First-principles data

At the DFT-PBEsol level, AgGaSeS [P-4m2] (2 + 2 superlattice) shows a compression modulus of 66 GPa.
At the r2SCAN+SOC level, Hf4InGaC2 [R-3m] (1 + 1 superlattice) shows a mean density of states in a window of roughly ±0.4 eV centred on EF of 0.265 states/eV per atom.
According to DFT (LDA), rhombohedral NbWS4 [No. 166] (1 + 1 superlattice) has a mean density of states in a window of roughly ±0.4 eV centred on EF of 0.454 states/eV per atom.
According to DFT-PBEsol, orthorhombic ordered Ta0.5Nb0.5N [No. 25] (1 + 1 superlattice) has a mean density of states in a window of roughly ±0.4 eV centred on EF of 0.141 states/eV per atom.
At the DFT-r2SCAN level, monoclinic Pb3SnSeSTe2 [No. 6] (2 + 2 superlattice) shows a volume of 31.1 Å3/atom.
According to DFT-PBEsol, monoclinic MgMnW2O8 [No. 3] (1 + 1 superlattice) (remark: not the ground state) has a formation energy per atom of -2.24 eV atom⁻¹.
At the DFT-r2SCAN level, VCo2Si3 [R3m] shows a formation energy per atom of -0.43 eV atom⁻¹.
According to MACE-MPA-0 (machine-learned potential), trigonal Y2Pt2NiPdIn2 [No. 156] (1 + 1 superlattice) has an elastic-constant Debye temperature TD of 237.2 K.
At the AM05 level, hexagonal Pt2B [No. 194] (remark: doubtful: it includes the strain energy of another functional's geometry) shows a formation energy per atom of -0.20 eV atom⁻¹.
According to rVV10, trigonal HfVS4 [No. 164] has a mean density of states in a window of roughly ±0.4 eV centred on EF of 0.428 states/eV per atom, a spin polarization near the Fermi level of 79.38 % and a largest atomic spin magnetic moment of 1.044 Bohr magnetons.
At the DFT (LDA) level, Ti2ZnO [Cmcm] shows a mean density of states in a window of roughly ±0.4 eV centred on EF of 0.699 states/eV per atom.
At the DFT-PBEsol level, Ru2Ge [Pnma] shows a volume of 13.6 Å3/atom.
According to PET-MAD-S 1.6 (machine-learned potential), monoclinic MgHfZr [No. 11] (2 + 2 superlattice) has a formation energy per atom of 0.06 eV atom⁻¹.
At the r2SCAN+rVV10 level, orthorhombic Mo4Co2CuNi [No. 25] (2 + 2 superlattice) shows a formation energy per atom of 0.15 eV atom⁻¹.
At the PET-OMat-S (machine-learned potential) level, tetragonal UNiP2 [No. 129] shows a volume of 15.8 Å3/atom.
At the DFT-r2SCAN level, delafossite copper(I) gallium oxide (remark: doubtful) shows a directionally averaged hole effective mass (harmonic mean) of 1.884 m₀.
At the PET-MAD-S 1.6 (machine-learned potential) level, CsCl-type RhGa shows a volume of 13.5 Å3/atom. In experiments on RhGa (Pm-3m), the volume is 13.55 Å³/atom (diffraction).
According to OFR2, orthorhombic Ta3Ru [No. 63] has a mean density of states in a window of roughly ±0.4 eV centred on EF of 0.578 states/eV per atom.
According to SOGGA, Co2Ni [Pnma] (remark: doubtful: it includes the strain energy of another functional's geometry) has a formation energy per atom of 0.00 eV atom⁻¹.
At the DFT-HSE06 level, YGaSiGe [P4/mmm] (1 + 1 superlattice) shows a formation energy per atom of -0.39 eV atom⁻¹.
According to DFT-r2SCAN, Ag4Pb2Se3S3 [Cm] (1 + 1 superlattice) has a formation energy per atom of -0.17 eV atom⁻¹.
According to DFT-PBEsol, Ta4VWMn2 [P4/mmm] (1 + 1 superlattice) has a volume of 15.0 Å3/atom.
According to DFT-r2SCAN, orthorhombic dipotassium peroxide (KO) [No. 64] has a formation energy per atom of -1.22 eV atom⁻¹. In the lab, it shows a formation enthalpy of -494.1 kJ/mol for K2O2, or -1.28 eV/atom (298.15 K).
At the DFT-r2SCAN level, rhombohedral CsK2Au3As2 [No. 166] shows a volume of 29.2 Å3/atom.